Calculated properties

[r²SCAN+D3(BJ)] Al3O6Sc in Cm, neutral Al vacancy defect (site 2 of 3), relative to the pure elements, supercell of 30 atoms (remark: doubtful: it includes the strain energy of another functional's geometry): formation energy = 12.21 eV
[PET-OMat-S (machine-learned potential)] S2ScSi2V in P4mm, Cr dopant on a vanadium site, substituted fraction x = 1/4: substitution energy = 1.20 eV
[PBEsol] tausonite (strontium titanate): calculated widest gap near the Fermi level = 1.853 eV, calculated gap between filled and empty levels = 1.853 eV [experimental value: band gap 3.25 eV (perovskite, ellipsometry)]
[EAM (force field)] (001) face-centered cubic lead surface, 12.3 Å thick film: surface energy = 0.61 J/m2 [experimental value: Pb (Fm-3m): mean surface energy 0.56 J/m² (generally measured just below the melting point)]
[r2SCAN] MgSc2S4 in I41/amd, Ti substituting for Sc, 1 in 8: net spin moment of the cell = 0.996 μB, largest spin moment on one atom = 0.824 μB
[r2SCAN] O5TaV in P2/m: lattice constant a = 5.138 Å, lattice constant b = 3.416 Å, lattice constant c = 12.16 Å, density = 4.856 g/cm³, mean distance to the nearest neighbour = 1.785 Å, β of the conventional cell = 91.66 °
[PET-OMat-S (machine-learned potential)] ordered In0.5Ga0.25Al0.25As0.5P0.5 in Pmm2: bulk modulus = 61 GPa
[r2SCAN] Bi2ClO4Y in P4/mmm, Ti dopant on a Bi site, substituted fraction x = 1/8: net spin moment of the cell = 1 μB, largest spin moment on one atom = 0.744 μB